rock-salt ScSb (space group Fm-3m) (at 1.5 GPa) was studied in DFT (LDA), where its volume equals 23.1 Å³ per atom. Experiment gives ScSb (Fm-3m) at ambient pressure a volume of 24.87 Å³/atom (diffraction).

ZrTi3N4 (space group Cmmm) was studied in DFT-PBEsol, where its volume equals 10.0 Å³ per atom.

WMo2 (space group I4/mmm) was studied in DFT-PBEsol, where its volume equals 15.4 Å³ per atom.

AgAl3 (space group I4/mmm) was studied in PET-OMAD-S (machine-learned potential), where its volume equals 16.4 Å³ per atom.